Simulation summary

MACE-MPA-0 (machine-learned potential) predicts that AuAgNi2In [R3m] has a lowest optical phonon at the zone centre (negative if imaginary) of 49.18 cm⁻¹.
TM predicts that Ga5B3N7As [P3m1] has a density of states within about 0.4 eV of the Fermi level of 0.088 states/eV per atom.
MACE-MPA-0 (machine-learned potential) predicts that Sn2In2Te5 [No. 156] (ordered, space group P3m1, 36% unlike pairs) (remark: doubtful: it includes the strain energy of another functional's geometry) has an energy relative to the P-3m1 order with 29% unlike pairs of 2.053 meV/atom.
LDA gives HfNi4Au [No. 216] a theoretical band gap of 0.00 eV.
r²SCAN predicts that C2P2Te3 [Pnma] has a theoretical band gap of 0.40 eV.
r²SCAN gives TaFeAs [No. 189] (remark: doubtful: it relaxed to a cell whose proportions differ from the given one's by over 8%) a volume of 14.4 Å³ per atom.
In experiments on C5H6N2O5 (P-1), a = 5.899, b = 6.929, c = 9.592 Å (single crystal, 298 K, single-crystal X-ray diffraction, on the paper's own axes). rVV10 gives C5H6N2O5 [No. 2] (under 3 GPa pressure) a lattice constant a of 5.639 Å, a lattice constant b of 6.280 Å, a lattice constant c of 8.980 Å, a density of 1.997 g/cm³, a mean distance to the nearest neighbour of 1.125 Å and a shortest distance from N to its first shell of neighbours of 1.043 Å.
r2SCAN-L gives HfVMo2N4 [No. 156] (biaxial ε_∥ = -0.5%, (0001) plane) a theoretical band gap of 0.00 eV.